compound & symmetry & system & theory & remark & V/N [Å^3/atom] & observed \\
\hline
Rb3TaO8 & I-42m & -1.2% uniaxial strain along [100] & r2SCAN meta-GGA & - & 16.7 & unstrained Rb3TaO8 (I-42m): volume = 16.76 Å³/atom (diffraction) \\
CoV9C6 & I4/m & - & GGA-PBE & - & 9.3 & - \\
PtMo & P4/mmm & - & GGA-PBEsol & - & 14.9 & - \\
TiCo2Ta & P4/mmm & - & SevenNet-0 (machine-learned potential) & doubtful: it relaxed to a cell whose proportions differ from the given one's by over 8% & 13.9 & - \\
TiSiC2 & R3m & -1.6% uniaxial strain along [0001] & GGA-PBEsol & - & 11.5 & - \\
CoPd3Si4 & Pm & - & PET-OMat-S (machine-learned potential) & - & 14.2 & - \\
Au2AgN & P4/mmm & - & GGA-PBEsol & - & 19.0 & - \\
Ag2TaNbO6 & R3 & - & GGA-PBEsol & - & 12.0 & - \\
Cu2MgSiSe4 & Pmn2_1 & -1.5% uniaxial strain along [100] & r2SCAN meta-GGA & - & 21.8 & unstrained Cu2MgSiSe4 (Pmn21): volume = 21.98 Å³/atom (293 K, diffraction) \\
ordered AlP0.5As0.5 & R3m & - & PET-OMat-S (machine-learned potential) & - & 22.2 & - \\
AuInS & Cmme & - & DFT-LDA & - & 26.3 & - \\
TiWO4 & I-4m2 & at 20 GPa & MACE-MPA-0 (machine-learned potential) & - & 11.0 & - \\
AgSbS2 & Pmmm & +0.8% biaxial strain in the (001) plane & GGA-PBEsol & - & 24.0 & unstrained AgSbS2 (C2/c): volume = 23.17 Å³/atom (diffraction) \\
BaSrZr2O6 & P4/mmm & +2.4% biaxial strain in the (001) plane & GGA-PBEsol & - & 14.9 & - \\
TiGe2 & Immm & - & r2SCAN meta-GGA & - & 16.0 & TiGe2 (Fddd): volume = 15.97 Å³/atom (diffraction) \\
FeRuSr2O6 & P4/mmm & - & GGA-PBEsol & - & 11.5 & - \\
NiAs-type SnIr & P6_3/mmc & - & GGA-PBE & - & 19.9 & volume = 19.05 Å³/atom (diffraction) \\
RuCuAl4 & P4/mmm & - & GGA-PBEsol & - & 16.4 & - \\
Pb2FeTaO6 & Fm-3m & +2% uniaxial strain along [111] & GGA-PBEsol & not the ground state & 12.8 & - \\
Ca2TiSnO6 & P4/mmm & - & r2SCAN meta-GGA & - & 12.2 & - \\
HfSi3O8 & C2 & +0.8% uniaxial strain along [001] & PET-OMAD-S (machine-learned potential) & - & 18.1 & - \\
Zr7P4O8 & P-1 & - & r2SCAN meta-GGA & - & 16.2 & - \\
NbZrN2 & P4/mmm & - & GGA-PBE & - & 11.4 & - \\
Cd3ZnS4 & P3m1 & - & DFT-LDA & - & 22.4 & - \\